With optB88-vdW, we obtain for bcc In a volume per atom of 28.4 A^3/atom. Measurements on In (I4/mmm) find a volume of 25.49 Å³/atom (diffraction).
Calculations on triclinic SrCa3Pd4In2 in P1 with LDA yield a volume per atom of 22.1 A^3/atom.
Calculations on tetragonal InSn3 in I4/mmm with GGA-PBE yield a volume per atom of 27.9 A^3/atom.
Calculations on hexagonal SiSn in P-6m2 with r2SCAN+rVV10 yield a volume per atom of 26.9 A^3/atom.
Calculations on C40 CrSi2 in P6_222 with r²SCAN yield a volume per atom of 11.6 A^3/atom. Measurements on it find a volume of 12.02 Å³/atom (diffraction).
Calculations on cubic CaMgRh4O8 in F-43m with GGA-PBEsol yield a volume per atom of 11.9 A^3/atom.
With LDA, we obtain for rhombohedral KSbO3 in R-3 a volume per atom of 15.1 A^3/atom. Experimentally, it has a volume of 15.11 Å³/atom (diffraction).
Calculations on Ta4Cu3PtAl8 in Immm with EAM (force field) (remark: doubtful: it relaxed to a cell whose proportions differ from the given one's by over 8%) yield a volume per atom of 15.8 A^3/atom.